{"compound": "GdFeO3-type lanthanum titanium trioxide", "system": "ε_[001] = +1.6%, uniaxial", "method": "PET-OMAD-S (machine-learned potential)", "atomic volume [Å3/atom]": 12.3, "lab value": "unstrained LaTiO3 (Pnma): volume = 12.52 Å³/atom (diffraction)"}
{"compound": "hexagonal palladium monotelluride", "method": "optB88-vdW", "atomic volume [Å3/atom]": 22.9, "lab value": "volume = 21.17 Å³/atom (diffraction)"}
{"compound": "bismuth telluride Bi8Te3", "space_group": "#166", "system": "ε_biax = -0.5% in the (0001) plane", "method": "r²SCAN", "atomic volume [Å3/atom]": 36.1}
{"compound": "2H-zinc sulfide", "system": "wurtzite-type initial configuration", "method": "LDA", "atomic volume [Å3/atom]": 18.7, "lab value": "volume = 19.81 Å³/atom (diffraction)"}
{"compound": "Ba4AsI5", "space_group": "#71", "method": "r²SCAN", "atomic volume [Å3/atom]": 47.3}
{"compound": "intermetallic CuMoFe2Pt4", "space_group": "#123", "system": "ε_biax = +1.5% in the (001) plane", "method": "r²SCAN", "atomic volume [Å3/atom]": 14.3}
{"compound": "copper zirconium sulfide Cu2ZrS3", "space_group": "#11", "method": "vdW-DF3-opt2", "atomic volume [Å3/atom]": 18.8}
{"compound": "LaTaO4 (lanthanum tantalate)", "space_group": "#61", "method": "MACE-MPA-0 (machine-learned potential)", "atomic volume [Å3/atom]": 14.2, "lab value": "volume = 13.66 Å³/atom (diffraction)"}
{"compound": "Mn3Ge", "space_group": "Pm-3m", "method": "r²SCAN", "remark": "doubtful", "atomic volume [Å3/atom]": 13.5}
{"compound": "Ba2UNiO6", "space_group": "Fm-3m", "method": "HSE06", "atomic volume [Å3/atom]": 14.5}
{"compound": "GeSeTe", "space_group": "#71", "system": "pressure: 1.5 GPa", "method": "HSE06+D3(BJ)", "atomic volume [Å3/atom]": 27.3}
{"compound": "BaLaTi2O6", "space_group": "P4/mmm", "system": "at 20 GPa", "method": "SevenNet-l3i5 (machine-learned potential)", "atomic volume [Å3/atom]": 11.6}
{"compound": "Ca2Nb2O7 (calcium pyroniobate)", "space_group": "#12", "system": "ε_biax = +1% in the (001) plane", "method": "MACE-MPA-0 (machine-learned potential)", "atomic volume [Å3/atom]": 16.8, "lab value": "unstrained Ca2Nb2O7 (Pna21): volume = 12.72 Å³/atom (diffraction)"}
{"compound": "chromium silver selenide Cr6AgSe8", "space_group": "#148", "method": "rMS-RPBEl", "atomic volume [Å3/atom]": 18.5}
{"compound": "calcium nickel cobalt carbide CaNiCoC2", "space_group": "#119", "method": "MS-PBEl", "atomic volume [Å3/atom]": 11.6}
{"compound": "gadolinium palladium oxide Gd4PdO7", "space_group": "#12", "method": "SevenNet-0 (machine-learned potential)", "atomic volume [Å3/atom]": 14.1}